First-principles data

When As at the Ge position (next to 2 Ge and 2 Si) in GeSi (R3, #146) (1 in 16) is calculated with HSE, the calculated E_LUMO − E_HOMO is 0.000 eV.

When L12 CrPt₃ (Pm3̄m, #221) is calculated with GGA-PBEsol, the unit-cell parameter a is 3.860 Å, the theoretical density is 18.39 g/cm³, the mean NN distance is 2.730 Å and the avg. distance from Pt to its 12 NNs is 2.730 Å. Measurements on CrPt3 (Pm-3m) find a = 3.873 Å (diffraction).

When a (1 0 0)-oriented GeNNiSr surface (P4/nmm, #129) (3.8 Å film) is calculated with GGA-PBEsol, the E_vac − E_F is 2.82 eV.

When Ga at the Ir position in A15 Cr₃Ir (1 in 8) is calculated with r²SCAN, the density of states within about 0.4 eV of the Fermi energy is 1.193 states/eV per atom.

We ran SevenNet-l3i5 (machine-learned potential) on the (10-11) surface of BaAl2Ti2O8 (P-3) (4.1 Å film) and found that its E_surf is 0.74 J/m².

When a film with its surfaces parallel to the (110) planes of Sc-Pt-Ga-Al compound ScPtGaAl (about 12 Å thick (on the ordered crystal's own axes), with Lu for the outermost Sc) is calculated with HSE12s, the E_vac − E_F is 3.12 eV.

When a (101̄0) slab of Mg-Y-Au-Ga compound Mg₃Y₃Au₂Ga (P6̄2m, #189) (13.1 Å film) is calculated with r²SCAN, the E_vac − E_F is 3.28 eV.

We ran HSEsol on a (0 0 1) slab of RbZnI₃ (rubidium zinc iodide) (C2/m, #12) (5.8 Å film) (remark: doubtful: it includes the strain energy of another functional's geometry) and found that its E_surf is 0.04 J/m².